DFT results

mBEEF gives a Sc atom occupying a Bi lattice site (ScBi) in rhombohedral Bi2Se3 (1 in 14) (remark: doubtful: it includes the strain energy of another functional's geometry) a substitution energy of -3.79 eV. r²SCAN+rVV10 predicts that a Li atom occupying a Sb lattice site (LiSb) in Sb2Se2Te in R-3m, no. 166 (1 in 26) has a lattice constant a of 4.099 Å, a lattice constant c of 29.57 Å, a mean distance from the doped site to its 6 nearest neighbours of 3.014 Å and a change in volume per atom of -1.174 %. GAM predicts that a sheet of LaAt3 in Cmcm (2 layers) has an ionization potential of 5.27 eV. hybrid DFT (HSE06) gives the (101) Ga2Te5 surface in I4/m, no. 87 (20.6 Å film) a calculated smallest direct gap of 1.780 eV. Measurements on Ga2Te5 (I4/m) find a smallest direct gap of 1.36 eV (film, optical absorption corrected for scattering).